First-principles data

Formula; Symmetry; System; Theory; V/N [Å³ per atom]; experiment
rhombohedral indium nitride InN; R3m, rhombohedral; -; r²SCAN; 15.6; InN (P63mc): volume 15.39 Å³/atom (diffraction)
monoclinic barium lanthanum tantalum oxide Ba2LaTaO6; C2/m, monoclinic; -3% biaxial strain parallel to (001); vdW-DF2; 16.8; -
GaBiS4; Cmmm; -; PBEsol; 22.7; -
hexagonal ZrNi2Ag3 intermetallic; P6/mmm, hexagonal; -; r2SCAN+rVV10; 16.3; -
Cu5Mg; R32; -; r²SCAN; 12.4; -
L10 AuCu; P4/mmm; +1% uniaxial strain along [110]; EAM (force field); 14.4; unstrained AuCu (P4/mmm): volume 14.39 Å³/atom (diffraction)
Cr7Ge; Pm-3; +1% biaxial strain in the (001) plane; GAM; 11.9; -
hexagonal molybdenum niobium nitride MoNb5N6; P-62m, hexagonal; -; PBEsol; 10.3; -
tetragonal Zn2SnSiAs4; I-42m, tetragonal; -1.6% biaxial strain parallel to (001); PBEsol; 22.6; -
trigonal indium aluminum arsenide InAl5As6; P3m1, trigonal; -; PET-OMat-S (machine-learned potential); 24.5; -
rhombohedral vanadium silicide V5Si; R-3m, rhombohedral; -; TM; 13.3; -
cubic Sn6SiO8; F-43m, cubic; at a pressure of 2.5 GPa; MS0; 17.2; Sn6SiO8 (P63mc) at ambient pressure: volume 18.77 Å³/atom (diffraction)
rhombohedral calcium bromide CaBr2; R-3m, rhombohedral; -; LDA; 29.9; CaBr2 (Pnnm): volume 32.74 Å³/atom (diffraction)
tetragonal hafnium telluride Hf3Te2; I4/mmm, tetragonal; -; r2SCAN+D3(BJ); 24.7; -
monoclinic Bi2Si2O7; C2/m, monoclinic; at a pressure of 3 GPa; r2SCAN+D3(BJ)-ATM; 13.3; -
LuRhF6; R-3; -; PET-MAD-S 1.6+D3(BJ) (machine-learned potential); 13.8; -